TiMo₂S₂Se₄ (space group P3m1, no. 156), uniaxial strain ε = -3% along [11̄00] by HSE06+D3(BJ) => density of states N(E) averaged over approximately EF ± 0.2 eV 0.100 states/eV per atom
Ge₇C (space group Pmm2, no. 25) by HSE06 hybrid DFT => density of states N(E) averaged over approximately EF ± 0.2 eV 0.016 states/eV per atom
LaCoGe (space group P4/nmm, no. 129) by DFT-LDA => density of states N(E) averaged over approximately EF ± 0.2 eV 0.602 states/eV per atom, near-EF spin polarization 25.08 %, largest local magnetic moment (spin contribution) 0.384 μ_B, magnetocrystalline anisotropy K per atom (K > 0 for an easy axis) -0.019 meV/atom, magnetocrystalline anisotropy energy per unit volume (positive values favor an easy axis) -0.158 MJ/m³, orbital moment of the most magnetic element 0.019 μ_B
BaCa₂Cu₂Ga₂ (space group R3̄m, no. 166) by DFT (PBEsol) => density of states N(E) averaged over approximately EF ± 0.2 eV 0.752 states/eV per atom
Mn₂MoN (space group R3m, no. 160), biaxially strained by +1% in the (112̄0) plane by r2SCAN meta-GGA => density of states N(E) averaged over approximately EF ± 0.2 eV 0.774 states/eV per atom, average band velocity magnitude at EF 2.661 10⁵ m/s, near-EF spin polarization -10.48 %, largest local magnetic moment (spin contribution) 2.794 μ_B
NiWAs₂ (space group P6₃/mmc, no. 194) by HSE06 hybrid DFT => density of states N(E) averaged over approximately EF ± 0.2 eV 0.222 states/eV per atom, modulus of rigidity (Hill average) 92.50 GPa, polycrystalline Young's modulus (Hill) 236.8 GPa, C11 268.3 GPa, C12 108.8 GPa, C13 146.8 GPa
famatinite-type Cu₃AsSe₄, [100], [001] shear strain component = +5.4% by r2SCAN meta-GGA => density of states N(E) averaged over approximately EF ± 0.2 eV 0.278 states/eV per atom, E_strain 6.943 meV/atom, tangential stress 1.900 GPa
Ti₃IrPd₂Ge₂Si (space group Amm2, no. 38) by r2SCAN meta-GGA => density of states N(E) averaged over approximately EF ± 0.2 eV 0.712 states/eV per atom
Zr4N3 (space group Cmmm), +2.4% biaxial strain in the (001) plane by DFT (PBEsol) => density of states N(E) averaged over approximately EF ± 0.2 eV 0.435 states/eV per atom, E_strain 19.19 meV/atom, mean in-plane stress (negative in compression) 9.279 GPa
Fe3Si (space group Fm-3m), +1.2% uniaxial strain along [001] by HSE06 hybrid DFT => density of states N(E) averaged over approximately EF ± 0.2 eV 0.499 states/eV per atom, near-EF spin polarization -52.87 %, largest local magnetic moment (spin contribution) 2.885 μ_B [experimental value: unstrained Fe3Si (DO3 ordered, Fm-3m): ordered moment = 1.35 μB (for Fe, polarized neutron diffraction)]
Zr7Te (space group Fm-3m) by BEEF-vdW => density of states N(E) averaged over approximately EF ± 0.2 eV 1.176 states/eV per atom
V₂GaC (space group R3̄m, no. 166) by r2SCAN+SOC => density of states N(E) averaged over approximately EF ± 0.2 eV 0.601 states/eV per atom, average band velocity magnitude at EF 3.272 10⁵ m/s
SnInO4 (space group I-4m2) by r2SCAN+rVV10 => density of states N(E) averaged over approximately EF ± 0.2 eV 1.092 states/eV per atom
Co₂HfSi₂ (space group I4/mmm, no. 139) by r2SCAN meta-GGA (remark: doubtful: the average over energy may be far from the value at the Fermi level itself, and can even change the other way) => density of states N(E) averaged over approximately EF ± 0.2 eV 0.431 states/eV per atom
Mn4N (space group Pm-3m), -1.6% uniaxial strain along [111] by r2SCAN meta-GGA => density of states N(E) averaged over approximately EF ± 0.2 eV 0.842 states/eV per atom, near-EF spin polarization -59.65 %, largest local magnetic moment (spin contribution) 3.961 μ_B [experimental value: unstrained Mn4N (Pm-3m): ordered moment = 0.9 μB (for Mn, face-centre site)]
BaSrRu₂O₆ (space group Imm2, no. 44), uniaxial strain ε = -0.75% along [001] by MS-PBEl => density of states N(E) averaged over approximately EF ± 0.2 eV 0.243 states/eV per atom, near-EF spin polarization -84.71 %, largest local magnetic moment (spin contribution) 1.373 μ_B
GdMn2Si2 (space group I4/mmm), +1.6% biaxial strain in the (001) plane by optPBE-vdW => density of states N(E) averaged over approximately EF ± 0.2 eV 0.600 states/eV per atom, near-EF spin polarization -23.99 %, largest local magnetic moment (spin contribution) 6.745 μ_B, E_strain 5.145 meV/atom, mean in-plane stress (negative in compression) 3.317 GPa
Sc₂Pd₃Ag (space group P4mm, no. 99), biaxially strained by +2% in the (001) plane by r2SCAN meta-GGA => density of states N(E) averaged over approximately EF ± 0.2 eV 0.559 states/eV per atom, E_strain 6.188 meV/atom, mean in-plane stress (negative in compression) 2.950 GPa
ZrSi2 (space group Cmcm), at 20 GPa by DFT-LDA => density of states N(E) averaged over approximately EF ± 0.2 eV 0.177 states/eV per atom
ScFeC₂ (space group Amm2, no. 38), biaxially strained by -0.8% in the (001) plane by r2SCAN meta-GGA => density of states N(E) averaged over approximately EF ± 0.2 eV 0.481 states/eV per atom, average band velocity magnitude at EF 2.711 10⁵ m/s, near-EF spin polarization -54.65 %, largest local magnetic moment (spin contribution) 1.686 μ_B
YCo₂P₂ (space group P4/nmm, no. 129), at the lattice parameters of YRh₂P₂ by DFT (PBEsol) => density of states N(E) averaged over approximately EF ± 0.2 eV 0.582 states/eV per atom, near-EF spin polarization 4.73 %, largest local magnetic moment (spin contribution) 0.699 μ_B
TaSi₃C₄ (space group Amm2, no. 38), at a pressure of 6 GPa by DFT (PBEsol) => density of states N(E) averaged over approximately EF ± 0.2 eV 0.265 states/eV per atom
Mg₄In₃Sn (space group P4/mmm, no. 123) by DFT (PBEsol) (remark: doubtful) => density of states N(E) averaged over approximately EF ± 0.2 eV 0.412 states/eV per atom
LaPd4Al3 (space group R-3m) by DFT (PBEsol) => density of states N(E) averaged over approximately EF ± 0.2 eV 0.507 states/eV per atom